First-principles data

DFT (r2SCAN) gives Cu2CeMg [P63/mmc, No. 194] a cell volume per atom of 19.1 Å3/atom.

hybrid DFT (HSE06) predicts that Ba4Zn6TlCdSn8 [I-42m] has a density of states within about 0.4 eV of the Fermi energy of 0.244 states/eV per atom.

hybrid DFT (HSE06) predicts that PbZnTe2 [I-42d] has a cell volume per atom of 37.2 Å3/atom.

hybrid DFT (HSE06) gives Co4V3ZrGe4 [Pm, No. 6] (lattice parameters set to V3WCo4Ge4 values) a density of states within about 0.4 eV of the Fermi energy of 0.361 states/eV per atom.

r2SCAN+D3(BJ) gives MgGeO3 [P21/m, No. 11] (-3% axial strain in the [010] direction) a theoretical E_g (direct) of 4.176 eV. Measurements on unstrained MgGeO3 (Pbca) find an optical gap of 5.68 eV (polycrystal, 295 K, diffuse reflectance).

vdW-DF2 predicts that Hg2SiS4 [I-42m] (remark: without LO-TO splitting) has a maximum zone-center phonon frequency (no LO-TO splitting) of 461 1/cm.

DFT (r2SCAN) gives VNb2TaN4 [Pmm2, No. 25] (pressurized to 3 GPa) a length of lattice vector a of 2.900 angstrom, a b-axis lattice constant of 5.641 angstrom, a unit-cell edge length c of 5.004 angstrom, a calculated density of 9.609 g cm⁻³, an average distance from each atom to its closest neighbor of 2.165 angstrom and a shortest bond length from Ta to its first coordination sphere of 2.155 angstrom.

rev-vdW-DF2 gives alpha-N [Pa-3] (at 4 GPa) a cell volume per atom of 14.7 Å3/atom.

PET-OMat-S (machine-learned potential) gives NiAgF4 [Cmmm] (remark: doubtful: it relaxed to a cell whose proportions differ from the given one's by over 8%) a cell volume per atom of 13.5 Å3/atom.

DFT (r2SCAN) gives Ru3GaGe2 [P6/mmm] (remark: doubtful: it includes the strain energy of another functional's geometry) a formation enthalpy of -0.08 eV/atom.

HSE06+D3 gives C8H4N2Se2 [P21/c, No. 14] an average nearest-neighbor distance at the 2-coordinate Se site of 1.873 angstrom.

hybrid DFT (HSE06) gives Al8P5As3 [Amm2, No. 38] (lattice parameters set to Al8P5Sb3 values) (remark: doubtful) an effective mass of electrons of 0.33 mₑ.

DFT (r2SCAN) gives Bi3SbS3 [P21/m, No. 11] ((100) biaxial strain, ε = -1%) a longest Sb–X distance (X = first-shell neighbor) of 3.365 angstrom and a strain along the (100) plane normal of 0.802 %.

DFT (PBEsol) gives Au5Ge [R32, No. 155] a density of states within about 0.2 eV of the Fermi energy of 0.286 states/eV per atom.

DFT (r2SCAN) gives AlCdF5 [Immm, No. 71] an optical transition energy (median) of 16.14 eV.

PBE0 predicts that In2GaAl2BAs6 [P1] (Cm order with 30% unlike pairs) has a theoretical VBM–CBM gap of 1.35 eV.

AM05 predicts that AgCu2 [Cmcm] (+1.5% shear strain between [100] and [010]) has a density of states within about 0.2 eV of the Fermi energy of 0.301 states/eV per atom.

r2SCAN+D3(BJ) gives RuSe2 [P-3m1, No. 164] a theoretical VBM–CBM gap of 0.00 eV. As measured, RuSe2 (Pa-3) has a band gap of 0.76 eV (single crystal, optical absorption).

DFT (PBEsol) predicts that MgScTa [I4mm] has a lowest Γ-point phonon frequency excluding acoustic modes (imaginary reported as negative) of 142.3 1/cm.

DFT (PBEsol) gives LiRb5SbAs [R3m, No. 160] a formation enthalpy of -0.36 eV/atom.

PET-OMat-S (machine-learned potential) predicts that MgNb2S4 [Pnnm] has a cell volume per atom of 18.3 Å3/atom.

DFT (PBEsol) predicts that Ag8Nb [I4/mmm, No. 139] has an elastic constant C33 of 145.8 GPa, an elastic constant C44 of 62.68 GPa, a Hill-averaged Poisson ratio of 0.389, a speed of sound (longitudinal, polycrystalline) of 3.984 km/s, a polycrystalline shear wave velocity of 1.699 km/s and a θ_D from elastic constants of 223.1 K.

WC predicts that Pd9Co2Mg [I4/mmm, No. 139] has a magnetization M of 0.50 μ_B/atom.

PET-MAD-S 1.6 (machine-learned potential) predicts that AuTa4C2P [P-6m2, No. 187] has a lowest Γ-point phonon frequency excluding acoustic modes (imaginary reported as negative) of 66.60 1/cm.

DFT (PBEsol) predicts that Ga3B2SbN3As3 [P31m] (at 3 GPa) has a cell volume per atom of 14.3 Å3/atom.

DFT (PBEsol) gives CdPb3Se4 [I-42m] (remark: without LO-TO splitting) a maximum zone-center phonon frequency (no LO-TO splitting) of 155 1/cm.

r2SCAN+D3(BJ) predicts that HfSn4S8Se2 [C2/m] (-3% biaxial strain in the (001) plane) has a cell volume per atom of 23.0 Å3/atom.

r2SCANh predicts that WCo2Si3 [P-4m2, No. 115] ((001) biaxial strain, ε = +0.8%) has a theoretical E_g (direct) of 1.186 eV.

HSE06+D3(BJ) gives GaSeBr7 [Pc, No. 7] (ε = +2% along [100], all other strain components zero) a theoretical E_g (direct) of 3.195 eV.

MACE-MPA-0 (machine-learned potential) gives alpha-PbCsCl3 ((001) biaxial strain, ε = -1%) a cell volume per atom of 37.5 Å3/atom. As measured, unstrained PbCsCl3 (Pm-3m) has a volume of 35.22 Å³/atom (diffraction).

MACE-MPA-0 (machine-learned potential) gives Zr2ScRu3 [Immm] (remark: without LO-TO splitting) a maximum zone-center phonon frequency (no LO-TO splitting) of 239 1/cm.

PET-OMat-S (machine-learned potential) predicts that MnWAs [P4/nmm, No. 129] (remark: not the ground state; without LO-TO splitting) has a maximum zone-center phonon frequency (no LO-TO splitting) of 239 1/cm.